First-principles data

| Compound | Symmetry | Case | experiment | Theory | Remark | Result |
|---|---|---|---|---|---|---|
| Mo4WAl | C2/m, no. 12 | (001) plane strained biaxially by -2% | - | DFT (LDA) | - | theoretical band gap 0.00 eV |
| cadmium selenide | R-3m, no. 166 | - | CdSe (P63mc): volume = 28.05 Å³/atom (diffraction) | r2SCAN+D3(BJ) | - | volume 27.2 Å³ per atom |
| Pt7Ni | Fm-3m, no. 225 | - | - | EAM (force field) | - | shear modulus (Hill average) 73.69 GPa; Young's modulus (Hill average) 203.3 GPa; elastic constant C11 349.9 GPa; elastic constant C12 247.6 GPa; elastic constant C44 94.15 GPa; Poisson's ratio (Hill average) 0.380 |
| zircon-type lutetium orthovanadate | I41/amd, no. 141 | - | - | HSE06+BSE | doubtful | binding energy of the lowest direct exciton 1.077 eV; refractive index at 589 nm with excitons 2.173 |
| SrPtGa6 | P4/mmm, no. 123 | - | - | DFT-r2SCAN | - | density of states within about 0.2 eV of the Fermi level 0.271 states/eV per atom |
| Ti2Co3Ag2 | R3m | - | - | DFT-PBEsol | doubtful: two programs disagree under PBEsol | spin polarisation near the Fermi level -25.21 % |
| cadmium zirconate | Pnma, no. 62 | at 5 gigapascals | - | DFT-HSE06 | - | lattice constant a 5.647 Å; lattice constant b 7.960 Å; lattice constant c 5.478 Å; density 6.788 g/cm³; mean distance to the nearest neighbour 2.116 Å; shortest distance from O to its first shell of neighbours 2.077 Å |
| Y4OTe5 | C2/m, no. 12 | - | - | DFT-r2SCAN | doubtful: it relaxed to a cell whose proportions differ from the given one's by over 8% | volume 38.6 Å³ per atom |
| ordered Cd0.5Mg0.5O | Cmc21, no. 36 | - | - | DFT-HSE06 | - | lattice constant a 3.160 Å; lattice constant b 12.71 Å; lattice constant c 5.191 Å; density 5.377 g/cm³; mean distance to the nearest neighbour 2.035 Å |
| LiNb13O33 | C2/m, no. 12 | applied [100]–[010] shear of +2.25% | - | HISS | doubtful: the cells may differ in a second way, such as a distortion that only some of them made, so their differences needn't come from the stated change | mean electron mass 0.87 electron masses |
| PbSn2Se2Te | P3m1, no. 156 | - | - | SCAN+rVV10 | - | hole mass (harmonic mean over directions) 0.161 m_e |
| W2MnPd9 | P4/mmm | - | - | DFT-PBEsol | - | transverse speed of sound in a polycrystal 2.588 km/s; elastic Debye temperature 353.1 K |
| Cd2Pb3O8 | C2/m, no. 12 | with the lattice vectors of Cd2Sn3O8 | - | DFT-HSE06 | - | theoretical smallest direct gap 1.863 eV |
| Mo4GaGeC2 | P-6m2, no. 187 | under uniaxial strain of -4.5% in the [0001] direction | - | DFT (LDA) | - | density of states within about 0.2 eV of the Fermi level 0.526 states/eV per atom |
| inverse Heusler Mn2CoGe | F-43m | -0.75% biaxial strain in the (001) plane | - | PBEsol+SOC | doubtful | theoretical band gap 0.00 eV |
| ordered Hg0.2Mg0.8S | I-4, no. 82 | - | - | DFT-r2SCAN | - | energy of formation -1.36 eV per atom |